Computed values

Crystal	Symmetry	Case	experiment	Theory	Result
Cu	-	+2.25% biaxial strain in the (001) plane	unstrained Cu (Fm-3m): volume 11.81 Å³/atom (diffraction)	RPBE	cell volume per atom 12.5 Å3/atom
rock-salt LaTe	Fm-3m	-	bulk modulus 55 GPa	DFT (PBEsol)	compression modulus 62 GPa